Relaxed structures from a DFT study of Cr on Sc's site in Sc2O3 (Ia-3)

They can include metastable forms and reference structures, such as a clean host or a free molecule. Learned potentials proposed many of the starting structures, and made any amorphous part.

A periodic cell (CrO48Sc31, charge -3), relaxed in r2SCAN with forces of up to 0.17 eV/Å left:
80
Lattice="0 0 -9.8336 0 9.8336 0 9.8336 0 0" pbc="T T T"
Sc 7.442 2.037 -9.824
Sc 4.92 9.824 -9.824
O 3.532 1.292 -8.886
O 6.322 3.618 -8.912
O 1.407 6.197 -8.915
O 8.154 8.508 -8.711
O 0.961 3.508 -8.55
O 5.856 6.298 -8.561
O 8.896 1.37 -8.529
O 3.636 3.989 -8.453
O 8.557 5.815 -8.493
O 3.996 8.439 -8.54
O 1.308 8.959 -8.468
O 6.183 0.956 -8.419
Sc 9.785 7.487 -7.831
Sc 4.919 2.467 -7.74
Sc 7.724 0.04 -7.361
Sc 2.096 4.94 -7.398
Sc 7.039 4.929 -7.427
Sc 2.793 9.808 -7.395
Sc 0.002 2.432 -7.055
Sc 4.942 7.382 -7.047
O 1.308 0.958 -6.311
O 8.55 3.98 -6.328
O 3.635 5.857 -6.325
O 6.2 8.904 -6.286
O 3.996 1.401 -6.198
O 5.864 3.532 -6.215
O 0.931 6.315 -6.23
O 8.92 8.462 -6.192
O 1.407 3.638 -5.864
O 6.32 6.207 -5.875
O 8.473 1.319 -5.821
O 3.536 8.54 -5.847
Sc 0.017 0.007 -4.933
Sc 2.467 2.109 -4.922
Sc 7.392 2.81 -4.916
Sc 0.006 4.936 -4.933
Sc 4.926 4.925 -4.926
Sc 2.428 7.026 -4.938
Sc 7.392 7.742 -4.939
Sc 4.931 9.828 -4.896
O 6.332 1.282 -3.977
O 3.541 3.629 -3.988
O 8.42 6.2 -4
O 1.395 8.552 -4.009
O 0.957 1.405 -3.642
O 8.911 3.513 -3.635
O 3.975 6.309 -3.643
O 5.865 8.418 -3.623
O 8.54 8.932 -3.602
O 3.641 0.947 -3.526
O 6.209 3.968 -3.537
O 1.292 5.847 -3.539
Sc 4.944 2.431 -2.805
Sc 9.78 7.445 -2.775
Sc 2.808 4.922 -2.459
Sc 7.755 4.882 -2.463
Sc 2.084 0.009 -2.429
Sc 7.093 9.758 -2.372
Sc 0.009 2.392 -2.069
Sc 4.898 7.378 -2.098
O 8.568 0.946 -1.405
O 1.312 3.956 -1.4
O 6.218 5.848 -1.436
O 8.966 6.184 -1.351
O 1.009 8.415 -1.37
O 3.628 8.922 -1.396
O 5.868 1.368 -1.286
O 3.994 3.512 -1.3
O 1.416 1.273 -0.961
O 3.526 6.208 -0.95
O 8.449 3.592 -0.936
O 6.225 8.519 -0.926
Sc 7.496 7.078 -0.104
Sc 2.45 2.766 -0.021
Sc 0.02 4.899 -0.011
Sc 4.939 4.93 -0.012
Sc 2.38 7.78 -0.006
Cr 9.636 9.487 -0.003

A periodic cell (CrO48Sc31, charge -3, atomic moments summing to 3.5 μB), relaxed in r2SCAN:
80
Lattice="0 0 -9.8336 0 9.8336 0 9.8336 0 0" pbc="T T T"
Sc 2.448 7.739 -9.821
O 3.512 1.282 -8.902
O 6.305 3.632 -8.904
O 1.41 6.174 -8.91
O 8.478 8.569 -8.923
O 5.862 6.33 -8.556
O 8.857 1.443 -8.544
O 0.929 3.514 -8.549
O 4.019 8.439 -8.547
O 6.193 0.928 -8.434
O 3.626 3.979 -8.441
O 8.547 5.853 -8.442
O 1.352 8.816 -8.355
Sc 4.913 2.455 -7.743
Sc 0.021 7.391 -7.745
Sc 7.759 0.009 -7.411
Sc 2.094 4.906 -7.377
Sc 7.015 4.918 -7.382
Sc 2.819 9.818 -7.379
Sc 9.821 2.446 -7.029
Sc 4.923 7.376 -7.015
O 1.285 0.933 -6.317
O 8.549 3.985 -6.328
O 3.628 5.846 -6.318
O 6.21 8.902 -6.322
O 3.99 1.402 -6.199
O 5.848 3.524 -6.21
O 0.935 6.303 -6.203
O 8.904 8.431 -6.206
O 6.316 6.205 -5.851
O 8.437 1.285 -5.841
O 1.394 3.626 -5.846
O 3.52 8.544 -5.843
Sc -0.001 0 -4.918
Sc 4.917 0 -4.92
Sc 2.453 2.09 -4.917
Sc 7.372 2.82 -4.919
Sc 0 4.916 -4.917
Sc 4.916 4.916 -4.92
Sc 2.459 7.011 -4.92
Sc 7.376 7.745 -4.92
O 6.312 1.287 -3.994
O 3.517 3.628 -3.988
O 8.436 6.208 -3.993
O 1.395 8.548 -3.997
O 0.927 1.403 -3.632
O 8.894 3.529 -3.637
O 3.982 6.309 -3.627
O 5.839 8.431 -3.638
O 3.62 0.931 -3.517
O 6.204 3.987 -3.52
O 1.282 5.85 -3.508
O 8.545 8.901 -3.522
Sc 4.909 2.457 -2.824
Sc 0.008 7.389 -2.81
Sc 7.012 0.014 -2.458
Sc 2.814 4.913 -2.457
Sc 7.739 4.927 -2.462
Sc 2.072 9.825 -2.43
Sc 9.809 2.442 -2.095
Sc 4.919 7.377 -2.094
O 8.479 1.017 -1.483
O 1.284 3.979 -1.396
O 6.207 5.852 -1.398
O 3.637 8.904 -1.405
O 5.812 1.394 -1.29
O 3.972 3.505 -1.283
O 8.903 6.319 -1.29
O 0.975 8.39 -1.294
O 1.353 1.264 -0.916
O 8.42 3.659 -0.929
O 3.525 6.199 -0.935
O 6.319 8.551 -0.936
Sc 4.915 -0.001 -0.003
Cr 9.832 -0.001 -0.005
Sc 7.383 2.092 -0.017
Sc 2.436 2.799 -0.004
Sc 4.916 4.918 -0.002
Sc 9.831 4.916 -0.002
Sc 7.397 7.034 -0.003

A periodic cell (CrO48Sc31, charge -2, atomic moments summing to 1.1 μB), relaxed in r2SCAN:
80
Lattice="0 0 -9.8336 0 9.8336 0 9.8336 0 0" pbc="T T T"
Cr 0.002 0.009 -9.83
Sc 7.397 2.08 -9.825
Sc 2.422 2.795 -9.817
O 3.538 1.294 -8.911
O 6.311 3.633 -8.901
O 1.397 6.212 -8.904
O 8.461 8.568 -8.916
O 8.905 1.373 -8.565
O 5.849 6.333 -8.557
O 3.966 8.446 -8.553
O 0.923 3.548 -8.545
O 1.264 8.915 -8.473
O 6.201 0.933 -8.434
O 3.621 3.989 -8.436
O 8.543 5.867 -8.447
Sc 0.005 7.406 -7.76
Sc 4.916 2.465 -7.74
Sc 2.787 0.021 -7.411
Sc 2.093 4.926 -7.374
Sc 7.018 4.929 -7.384
Sc 7.752 9.828 -7.405
Sc 0.013 2.43 -7.044
Sc 4.904 7.387 -7.027
O 1.286 0.929 -6.294
O 8.549 3.982 -6.333
O 3.622 5.864 -6.312
O 6.2 8.902 -6.319
O 3.979 1.401 -6.212
O 5.853 3.528 -6.21
O 0.93 6.32 -6.207
O 8.897 8.434 -6.21
O 8.439 1.288 -5.863
O 1.396 3.631 -5.852
O 6.304 6.211 -5.859
O 3.499 8.557 -5.859
Sc 4.91 0.003 -4.92
Sc 9.829 0.002 -4.92
Sc 2.456 2.101 -4.915
Sc 7.377 2.814 -4.927
Sc 4.912 4.921 -4.919
Sc 9.829 4.92 -4.922
Sc 2.448 7.028 -4.912
Sc 7.369 7.74 -4.925
O 6.324 1.284 -3.982
O 3.519 3.63 -3.98
O 8.431 6.21 -3.987
O 1.386 8.551 -3.974
O 0.926 1.406 -3.629
O 8.896 3.52 -3.632
O 3.972 6.311 -3.629
O 5.846 8.441 -3.628
O 3.624 0.939 -3.521
O 6.202 3.978 -3.528
O 1.276 5.857 -3.507
O 8.539 8.907 -3.539
Sc 4.918 2.456 -2.814
Sc 9.816 7.407 -2.795
Sc 2.806 4.911 -2.455
Sc 7.73 4.914 -2.465
Sc 2.073 0.013 -2.433
Sc 7.037 9.824 -2.433
Sc 9.818 2.433 -2.078
Sc 4.907 7.376 -2.101
O 8.561 0.921 -1.364
O 1.279 3.973 -1.393
O 6.202 5.852 -1.403
O 3.623 8.906 -1.404
O 5.857 1.394 -1.29
O 3.973 3.507 -1.282
O 8.897 6.3 -1.293
O 0.916 8.472 -1.274
O 1.364 1.273 -0.925
O 8.426 3.629 -0.936
O 3.512 6.208 -0.939
O 6.292 8.547 -0.933
Sc 4.913 0.005 -0.004
Sc 4.91 4.92 -0.004
Sc 9.828 4.921 -0.003
Sc 7.397 7.045 -0.018
Sc 2.426 7.759 -0.015

A periodic cell (CrO48Sc31, charge -2, atomic moments summing to 2.7 μB), relaxed in r2SCAN with forces of up to 0.15 eV/Å left:
80
Lattice="0 0 -9.8336 0 9.8336 0 9.8336 0 0" pbc="T T T"
Sc 2.44 7.748 -9.804
O 3.519 1.283 -8.901
O 6.31 3.625 -8.908
O 1.404 6.171 -8.908
O 8.472 8.542 -8.908
O 8.912 1.378 -8.588
O 5.856 6.315 -8.55
O 0.932 3.516 -8.547
O 4.026 8.439 -8.548
O 6.214 0.932 -8.445
O 3.629 3.98 -8.437
O 8.542 5.845 -8.445
O 1.377 8.775 -8.304
Sc 4.92 2.452 -7.745
Sc 0.021 7.38 -7.733
Sc 2.099 4.908 -7.376
Sc 7.019 4.913 -7.387
Sc 2.823 9.813 -7.373
Sc 7.761 9.823 -7.418
Sc -0.001 2.437 -7.041
Sc 4.926 7.377 -7.017
O 1.292 0.932 -6.312
O 8.549 3.975 -6.33
O 3.628 5.85 -6.313
O 6.214 8.9 -6.322
O 3.994 1.401 -6.2
O 5.85 3.523 -6.212
O 0.937 6.296 -6.198
O 8.902 8.43 -6.201
O 8.438 1.286 -5.868
O 1.392 3.62 -5.854
O 6.316 6.202 -5.851
O 3.531 8.54 -5.837
Sc 4.915 -0.001 -4.919
Sc 9.832 0 -4.92
Sc 2.456 2.093 -4.919
Sc 7.376 2.815 -4.922
Sc 4.915 4.917 -4.919
Sc 9.832 4.916 -4.92
Sc 2.455 7.019 -4.915
Sc 7.376 7.74 -4.92
O 6.301 1.294 -4.002
O 3.514 3.631 -3.988
O 8.44 6.213 -3.984
O 1.391 8.548 -3.971
O 0.929 1.402 -3.637
O 8.895 3.537 -3.64
O 3.981 6.31 -3.627
O 5.838 8.431 -3.638
O 3.617 0.933 -3.516
O 6.203 3.983 -3.525
O 1.282 5.857 -3.509
O 8.54 8.9 -3.527
Sc 4.904 2.457 -2.822
Sc -0.001 7.396 -2.797
Sc 7.009 0.02 -2.466
Sc 2.813 4.92 -2.451
Sc 7.731 4.925 -2.462
Sc 2.071 0.009 -2.42
Sc 9.81 2.452 -2.105
Sc 4.91 7.381 -2.095
O 8.454 1.057 -1.533
O 1.289 3.987 -1.394
O 6.202 5.854 -1.401
O 3.618 8.901 -1.392
O 5.805 1.394 -1.292
O 3.974 3.517 -1.288
O 8.898 6.317 -1.292
O 0.918 8.456 -1.25
O 1.36 1.291 -0.93
O 8.426 3.661 -0.93
O 3.52 6.208 -0.93
O 6.312 8.549 -0.937
Cr 0 0 -0.002
Sc 4.916 0 -0.002
Sc 7.391 2.085 -0.035
Sc 2.438 2.799 -0.004
Sc 4.915 4.916 -0.003
Sc 9.833 4.916 -0.003
Sc 7.393 7.035 -0.001

A periodic cell (CrO48Sc31, charge -3), relaxed in r2SCAN with forces of up to 0.23 eV/Å left:
80
Lattice="0 0 -9.8336 0 9.8336 0 9.8336 0 0" pbc="T T T"
Sc 4.888 4.896 -9.816
Sc 7.374 7.035 -9.802
Sc 2.482 7.787 -9.751
Sc 4.948 9.795 -9.806
Sc 0.164 0.102 -9.695
Sc 2.357 2.742 -9.695
O 3.681 1.353 -9.165
O 6.3 3.624 -8.901
O 1.397 6.225 -8.893
O 8.456 8.556 -8.874
O 8.841 1.416 -8.539
O 0.826 3.649 -8.531
O 5.833 6.32 -8.534
O 3.969 8.523 -8.49
O 6.23 0.917 -8.431
O 3.594 4.001 -8.432
O 8.524 5.865 -8.441
O 1.299 8.865 -8.326
Cr 2.584 0.464 -7.686
Sc 4.853 2.382 -7.749
Sc 0.021 7.402 -7.714
Sc 2.077 4.92 -7.373
Sc 7.01 4.902 -7.376
Sc 7.736 9.824 -7.371
Sc 0.14 2.349 -7.09
Sc 4.856 7.428 -6.998
O 1.286 0.807 -6.278
O 3.998 1.321 -6.252
O 8.536 3.983 -6.309
O 3.607 5.816 -6.298
O 6.227 8.878 -6.311
O 5.844 3.507 -6.21
O 0.926 6.287 -6.184
O 8.874 8.398 -6.175
O 8.466 1.273 -5.852
O 1.397 3.597 -5.844
O 6.292 6.192 -5.843
O 3.638 8.414 -5.647
Sc 2.484 2.03 -5.004
Sc 7.385 2.791 -4.951
Sc 4.904 4.884 -4.927
Sc 9.824 4.884 -4.926
Sc 2.472 6.994 -4.891
Sc 7.37 7.702 -4.904
Sc 0.017 9.806 -4.917
Sc 4.903 9.806 -4.95
O 6.33 1.278 -3.975
O 3.52 3.59 -3.989
O 8.444 6.19 -3.966
O 1.392 8.51 -3.942
O 0.938 1.377 -3.649
O 8.881 3.51 -3.635
O 3.989 6.25 -3.592
O 5.885 8.422 -3.61
O 3.641 0.922 -3.537
O 6.205 3.966 -3.529
O 1.281 5.826 -3.493
O 8.558 8.866 -3.502
Sc 4.908 2.437 -2.799
Sc 0.018 7.381 -2.772
Sc 7.713 4.912 -2.456
Sc 2.121 9.829 -2.459
Sc 7.057 0 -2.448
Sc 2.812 4.874 -2.421
Sc 0.003 2.445 -2.124
Sc 4.919 7.361 -2.1
O 8.568 0.956 -1.383
O 1.271 3.979 -1.37
O 6.202 5.842 -1.381
O 3.654 8.875 -1.399
O 5.892 1.379 -1.302
O 3.996 3.532 -1.298
O 8.869 6.333 -1.287
O 0.967 8.46 -1.248
O 1.405 1.313 -1.041
O 8.426 3.643 -0.953
O 6.344 8.524 -0.954
O 3.515 6.211 -0.914
Sc 7.374 2.105 -0.003
Sc 9.824 4.953 -0.009

A periodic cell (CrO48Sc31, charge -3, atomic moments summing to 2 μB), relaxed in r2SCAN with forces of up to 0.11 eV/Å left:
80
Lattice="0 0 -9.8336 0 9.8336 0 9.8336 0 0" pbc="T T T"
Sc 4.876 0.019 -9.772
Sc 4.909 4.94 -9.828
Sc 9.824 4.937 -9.822
Sc 7.387 7.029 -9.816
O 3.633 1.408 -9.065
O 6.3 3.644 -8.907
O 1.407 6.226 -8.897
O 8.448 8.555 -8.899
O 8.891 1.408 -8.565
O 0.927 3.525 -8.557
O 1.257 9.01 -8.579
O 3.615 4.018 -8.451
O 5.846 6.341 -8.54
O 6.213 0.94 -8.42
O 8.549 5.854 -8.44
O 3.881 8.437 -8.449
Sc 4.873 2.433 -7.739
Sc 0.113 7.466 -7.675
Sc 2.078 4.899 -7.381
Sc 7.029 4.924 -7.377
Sc 7.739 9.832 -7.382
Cr 2.535 9.349 -7.164
Sc 0.029 2.412 -7.029
Sc 4.912 7.391 -6.985
O 1.329 0.894 -6.328
O 8.553 3.943 -6.336
O 3.6 5.854 -6.324
O 6.225 8.904 -6.324
O 4.055 1.469 -6.153
O 5.864 3.551 -6.218
O 0.841 6.169 -6.219
O 8.85 8.409 -6.201
O 8.464 1.267 -5.866
O 1.401 3.581 -5.86
O 6.306 6.21 -5.846
O 3.672 8.525 -5.672
Sc 4.954 0.056 -4.95
Sc 2.498 2.073 -4.952
Sc 2.37 7.072 -5.035
Sc 0.083 9.752 -4.983
Sc 7.37 2.803 -4.943
Sc 4.898 4.927 -4.922
Sc 9.826 4.868 -4.911
Sc 7.372 7.734 -4.901
O 6.356 1.302 -3.954
O 3.519 3.632 -3.987
O 8.426 6.184 -3.984
O 1.406 8.534 -3.919
O 0.951 1.388 -3.655
O 8.866 3.494 -3.635
O 3.985 6.313 -3.635
O 5.873 8.452 -3.616
O 3.651 0.946 -3.503
O 6.198 3.988 -3.527
O 1.276 5.847 -3.548
O 8.557 8.879 -3.515
Sc 4.927 2.466 -2.805
Sc 9.83 7.366 -2.818
Sc 2.109 0.016 -2.461
Sc 2.816 4.948 -2.489
Sc 7.721 4.918 -2.458
Sc 7.021 9.828 -2.452
Sc 0.008 2.465 -2.131
Sc 4.914 7.394 -2.115
O 8.535 0.974 -1.429
O 1.281 4.009 -1.416
O 6.201 5.864 -1.396
O 3.63 8.907 -1.375
O 5.856 1.396 -1.278
O 3.989 3.567 -1.309
O 8.894 6.318 -1.287
O 0.92 8.443 -1.307
O 1.383 1.312 -0.97
O 8.43 3.643 -0.937
O 3.516 6.228 -0.941
O 6.313 8.549 -0.917
Sc 9.808 0.021 -0.046
Sc 7.364 2.116 -0.004
Sc 2.468 2.827 -0.022
Sc 2.445 7.762 -0.006

A periodic cell (CrO48Sc31, charge -2, atomic moments summing to 1.1 μB), relaxed in r2SCAN with forces of up to 0.18 eV/Å left:
80
Lattice="0 0 -9.8336 0 9.8336 0 9.8336 0 0" pbc="T T T"
Sc 4.899 4.9 -9.823
Sc 7.375 7.034 -9.809
Sc 2.482 7.747 -9.787
Sc 4.946 9.792 -9.803
Sc 0.119 0.079 -9.736
Sc 2.371 2.751 -9.707
O 3.637 1.31 -9.061
O 6.297 3.622 -8.891
O 1.394 6.226 -8.894
O 8.455 8.554 -8.875
O 8.849 1.416 -8.542
O 0.845 3.639 -8.537
O 5.839 6.316 -8.536
O 3.96 8.497 -8.512
O 6.22 0.932 -8.428
O 3.603 3.987 -8.428
O 8.531 5.868 -8.434
O 1.308 8.87 -8.384
Sc 4.878 2.428 -7.736
Sc 0.013 7.393 -7.717
Cr 2.584 0.387 -7.626
Sc 2.083 4.919 -7.369
Sc 7.019 4.91 -7.37
Sc 7.734 9.832 -7.375
Sc 0.118 2.378 -7.082
Sc 4.86 7.42 -7.001
O 1.303 0.834 -6.275
O 3.936 1.333 -6.278
O 8.541 3.981 -6.306
O 3.613 5.817 -6.3
O 6.225 8.889 -6.318
O 5.847 3.5 -6.204
O 0.928 6.292 -6.192
O 8.889 8.422 -6.187
O 8.47 1.278 -5.859
O 1.4 3.601 -5.846
O 6.296 6.196 -5.844
O 3.649 8.408 -5.642
Sc 2.479 2.067 -4.951
Sc 4.9 9.805 -4.956
Sc 7.391 2.792 -4.94
Sc 4.91 4.895 -4.92
Sc 9.826 4.894 -4.924
Sc 2.471 6.994 -4.89
Sc 7.37 7.71 -4.911
Sc 0.011 9.81 -4.911
O 6.326 1.283 -3.979
O 3.525 3.597 -3.98
O 8.444 6.195 -3.973
O 1.388 8.517 -3.951
O 0.944 1.383 -3.65
O 8.89 3.513 -3.631
O 3.989 6.251 -3.592
O 5.882 8.43 -3.618
O 3.639 0.93 -3.543
O 6.208 3.966 -3.527
O 1.282 5.825 -3.492
O 8.555 8.877 -3.514
Sc 4.918 2.44 -2.795
Sc 0.013 7.376 -2.782
Sc 7.046 0.001 -2.453
Sc 7.716 4.915 -2.46
Sc 2.124 9.819 -2.462
Sc 2.812 4.875 -2.422
Sc 0.006 2.45 -2.119
Sc 4.928 7.362 -2.111
O 8.563 0.957 -1.39
O 1.277 3.971 -1.366
O 6.202 5.841 -1.382
O 3.652 8.874 -1.397
O 5.88 1.377 -1.293
O 3.989 3.52 -1.284
O 8.871 6.329 -1.289
O 0.968 8.447 -1.263
O 1.414 1.298 -1.021
O 8.429 3.64 -0.951
O 6.339 8.526 -0.951
O 3.522 6.204 -0.919
Sc 7.376 2.105 -0.005
Sc 9.822 4.949 -0.01

A periodic cell (CrO48Sc31, charge -2, atomic moments summing to 2.7 μB), relaxed in r2SCAN:
80
Lattice="0 0 -9.8336 0 9.8336 0 9.8336 0 0" pbc="T T T"
Sc 0.011 0.008 -9.832
Sc 4.901 0.01 -9.803
Sc 4.914 4.926 -9.831
Sc 7.371 7.023 -9.832
Sc 2.467 7.752 -9.812
O 3.625 1.387 -9.055
O 6.304 3.631 -8.902
O 1.399 6.207 -8.898
O 8.438 8.548 -8.899
O 8.902 1.397 -8.551
O 0.927 3.53 -8.551
O 5.839 6.331 -8.547
O 3.935 8.486 -8.499
O 6.22 0.935 -8.429
O 3.619 4.006 -8.445
O 8.54 5.852 -8.439
O 1.265 8.896 -8.443
Sc 4.886 2.43 -7.751
Sc 0.004 7.381 -7.731
Sc 2.094 4.915 -7.377
Sc 7.005 4.918 -7.376
Cr 2.66 9.813 -7.374
Sc 7.738 9.832 -7.379
Sc 0.008 2.45 -7.026
Sc 4.886 7.403 -7.001
O 1.27 0.926 -6.316
O 8.543 3.982 -6.322
O 3.618 5.833 -6.31
O 6.221 8.896 -6.32
O 3.949 1.355 -6.248
O 5.842 3.515 -6.211
O 0.929 6.303 -6.203
O 8.901 8.429 -6.201
O 8.443 1.284 -5.856
O 1.393 3.622 -5.855
O 6.305 6.207 -5.851
O 3.617 8.457 -5.703
Sc 4.904 9.827 -4.95
Sc 2.472 2.079 -4.949
Sc 7.368 2.809 -4.927
Sc 4.914 4.909 -4.925
Sc 9.832 4.912 -4.919
Sc 2.473 7.011 -4.908
Sc 7.373 7.733 -4.914
Sc 0.013 9.825 -4.922
O 6.322 1.288 -3.984
O 3.522 3.618 -3.996
O 8.437 6.202 -3.985
O 1.391 8.539 -3.971
O 0.94 1.399 -3.641
O 8.892 3.518 -3.638
O 3.989 6.286 -3.614
O 5.867 8.437 -3.625
O 3.633 0.94 -3.528
O 6.206 3.981 -3.525
O 1.28 5.845 -3.513
O 8.551 8.897 -3.52
Sc 4.923 2.452 -2.817
Sc 9.833 7.377 -2.811
Sc 2.108 0.004 -2.46
Sc 7.016 0.001 -2.46
Sc 2.819 4.915 -2.464
Sc 7.731 4.919 -2.462
Sc 0 2.457 -2.112
Sc 4.922 7.384 -2.103
O 8.55 0.941 -1.4
O 1.281 3.99 -1.405
O 6.205 5.853 -1.397
O 3.632 8.897 -1.396
O 5.87 1.398 -1.293
O 3.989 3.545 -1.305
O 8.896 6.315 -1.287
O 0.94 8.442 -1.286
O 1.389 1.294 -0.949
O 8.431 3.634 -0.94
O 3.519 6.215 -0.93
O 6.318 8.545 -0.936
Sc 7.375 2.103 -0.003
Sc 2.468 2.822 -0.012
Sc 9.831 4.921 -0.002

A periodic cell (CrO96Sc63, charge +2, atomic moments summing to 1 μB), relaxed in r2SCAN:
160
Lattice="-9.8336 -9.8336 0 -9.8336 0 -9.8336 0 -9.8336 -9.8336" pbc="T T T"
O -11.113 -11.041 -18.894
O -13.805 -13.345 -18.387
O -16.045 -15.689 -18.27
Sc -12.645 -14.742 -17.206
Sc -11.923 -9.843 -17.204
Sc -14.757 -12.292 -16.859
Sc -9.8 -7.371 -16.853
O -13.452 -10.772 -16.155
O -16.043 -13.809 -16.139
O -10.773 -11.225 -16.089
O -8.542 -8.913 -16.144
O -15.691 -18.272 -16.048
O -13.809 -16.144 -16.042
O -18.273 -16.049 -15.687
O -13.362 -13.462 -15.692
O -11.229 -8.546 -15.739
Sc -12.293 -16.861 -14.756
Sc -14.751 -14.752 -14.75
Sc -12.299 -11.947 -14.753
Sc -9.835 -14.749 -14.749
Sc -17.209 -12.642 -14.741
Sc -9.834 -9.838 -14.742
Sc -4.918 -9.833 -14.748
Sc -7.37 -7.725 -14.73
O -13.345 -18.391 -13.802
O -16.139 -16.045 -13.807
O -11.236 -13.471 -13.809
O -8.45 -11.124 -13.811
O -13.354 -8.548 -13.816
O -15.694 -13.364 -13.459
O -13.815 -11.233 -13.467
O -8.9 -8.444 -13.467
O -10.773 -6.312 -13.465
O -10.764 -16.162 -13.446
O -13.458 -15.697 -13.361
O -8.55 -13.819 -13.353
O -11.125 -10.777 -13.374
O -6.199 -8.896 -13.351
O -18.388 -13.804 -13.343
Sc -14.737 -17.21 -12.636
Sc -9.837 -12.298 -12.639
Sc -16.861 -14.76 -12.297
Sc -11.945 -14.761 -12.294
Sc -2.826 -9.883 -12.3
Sc -12.644 -9.835 -12.295
Sc -7.729 -9.836 -12.286
Sc -11.943 -4.93 -12.299
Sc -9.833 -17.202 -11.92
Sc -14.749 -12.3 -11.95
Sc -4.937 -12.301 -11.936
Sc -9.834 -7.378 -11.939
O -8.546 -15.752 -11.23
O -13.467 -13.819 -11.23
O -16.082 -10.776 -11.234
O -6.202 -10.764 -11.219
O -11.125 -8.895 -11.23
O -8.544 -5.851 -11.219
O -11.009 -18.954 -11.065
O -10.774 -13.385 -11.121
O -8.899 -11.23 -11.12
O -18.881 -11.103 -11.054
O -13.819 -8.45 -11.122
O -3.897 -8.438 -11.117
O -5.848 -6.316 -11.117
O -10.766 -3.53 -11.128
O -11.221 -16.111 -10.772
O -6.317 -13.465 -10.768
O -16.161 -13.449 -10.768
O -13.377 -11.126 -10.772
O -3.532 -11.126 -10.76
O -8.439 -8.543 -10.77
O -11.223 -6.2 -10.766
Sc -17.207 -11.927 -9.872
Sc -12.299 -2.814 -9.871
Sc -7.369 -16.848 -9.791
Sc -9.838 -14.748 -9.824
Sc -4.917 -14.749 -9.833
Sc -12.296 -12.643 -9.834
Sc -7.381 -11.937 -9.828
Cr -19.659 -9.833 -9.835
Sc -14.748 -9.833 -9.841
Sc -9.835 -9.833 -9.833
Sc -4.923 -9.833 -9.824
Sc -12.29 -7.729 -9.837
Sc -2.459 -7.743 -9.791
Sc -7.375 -7.022 -9.831
Sc -9.833 -4.919 -9.842
Sc -4.918 -4.918 -9.832
O -8.448 -13.466 -8.899
O -11.232 -11.123 -8.895
O -16.141 -8.54 -8.905
O -6.295 -8.54 -8.892
O -13.353 -6.201 -8.896
O -3.51 -6.216 -8.896
O -8.451 -3.552 -8.893
O -0.793 -8.557 -8.608
O -8.665 -0.705 -8.599
O -8.902 -16.135 -8.537
O -13.824 -13.35 -8.548
O -15.779 -11.23 -8.547
O -5.853 -11.216 -8.542
O -10.773 -8.435 -8.544
O -8.897 -6.28 -8.544
O -11.127 -13.815 -8.446
O -8.547 -10.77 -8.434
O -13.47 -8.902 -8.446
O -3.59 -8.892 -8.43
O -6.204 -5.847 -8.435
O -11.123 -3.919 -8.435
Sc -9.837 -12.288 -7.726
Sc -14.732 -7.364 -7.729
Sc -4.921 -7.367 -7.716
Sc -9.843 -2.465 -7.746
Sc -7.728 -14.735 -7.365
Sc -16.842 -9.781 -7.36
Sc -11.941 -9.83 -7.379
Sc -7.027 -9.831 -7.369
Sc -7.726 -4.905 -7.371
Sc -2.81 -4.907 -7.368
Sc -9.834 -7.368 -7.026
Sc -4.934 -2.457 -7.028
O -13.471 -10.77 -6.315
O -8.546 -8.889 -6.29
O -1.282 -5.862 -6.323
O -11.121 -5.848 -6.312
O -6.213 -3.969 -6.304
O -8.898 -13.354 -6.199
O -10.77 -11.221 -6.198
O -5.856 -8.433 -6.198
O -3.977 -6.302 -6.206
O -8.906 -3.504 -6.219
O -11.22 -8.542 -5.853
O -8.435 -6.195 -5.856
O -3.532 -3.62 -5.858
O -6.325 -1.275 -5.862
O -6.316 -11.119 -5.848
Sc -12.302 -11.94 -4.934
Sc -9.837 -9.828 -4.923
Sc -4.917 -9.833 -4.917
Sc -7.371 -7.718 -4.913
Sc -2.461 -7.026 -4.924
Sc -4.92 -4.914 -4.915
Sc -0.001 -4.917 -4.916
Sc -7.378 -2.804 -4.909
O -6.309 -6.204 -3.972
O -1.396 -3.616 -3.978
O -8.44 -11.121 -3.924
O -8.896 -8.442 -3.574
O -5.861 -3.522 -3.623
O -3.979 -1.394 -3.617
O -11.128 -10.754 -3.521
O -6.218 -8.894 -3.511
O -3.627 -5.857 -3.526
Sc -9.872 -12.297 -2.813
Sc -4.912 -7.373 -2.807
Sc -7.742 -9.825 -2.467
Sc -7.026 -4.923 -2.459
O -3.624 -3.976 -1.395
O -5.864 -6.321 -1.278
O -8.56 -8.63 -0.765
